First-principles data

[DFT-r2SCAN] tetragonal TaNi₂Al₃ in P4/mmm: G = 90.9 GPa, Young's modulus E = 232 GPa, Poisson's ratio = 0.28, mass density = 7.90 g/cm³, modulus of hydrostatic compression = 174 GPa, Ranganathan–Ostoja-Starzewski anisotropy index = 0.89
[DFT-r2SCAN] orthorhombic AsPO₅ in P2₁2₁2₁: C11 = 289 GPa, C12 = 66.3 GPa, C13 = 90.3 GPa, C22 = 128 GPa, C23 = 101 GPa, C33 = 207 GPa
[DFT-r2SCAN] cubic Rb₂TiF₆: Vzz(Rb) = 0.00 ×10²¹ V/m², Vzz(Ti) = 0.00 ×10²¹ V/m², Vzz(F) = 3.31 ×10²¹ V/m², ηQ(F) = 0.00
[r2SCAN+U+rVV10] monoclinic C₆H₈FeKN₃O₁₀ in P2/c: mean atomic volume = 10.2 Å³ per atom; vs experimental value: volume = 10.66 Å³/atom (110 K, diffraction)
[DFT-r2SCAN] rhombohedral Pt₂AgSi₄ in R3̄m: Drude plasma energy ħΩ_p = 5.28 eV, r.m.s. Fermi speed = 8.01 ×10⁵ m/s, ρ0λ product = 15.1 ×10⁻¹⁶ Ω m², smallest intraband plasma frequency = 3.09 eV, maximum plasma frequency = 6.08 eV, ρ × λ (best axis) = 11.6 ×10⁻¹⁶ Ω m²
[DFT-r2SCAN] monoclinic KLiP₂O₆ in C2/c: average atomic basin volume of potassium from Bader analysis = 20.1 Å^3, average atomic basin volume of lithium from Bader analysis = 3.1 Å^3, average atomic basin volume of phosphorus from Bader analysis = 2.9 Å^3, average atomic basin volume of oxygen from Bader analysis = 17.7 Å^3
[DFT-r2SCAN] tetragonal BaNiIrAs₂ in I4̄m2: incompressibility = 79 GPa
[DFT-r2SCAN] monoclinic Sr₂Ir₂Ge in C2/c: DOS at the Fermi level (SOC included) = 0.19 per eV per atom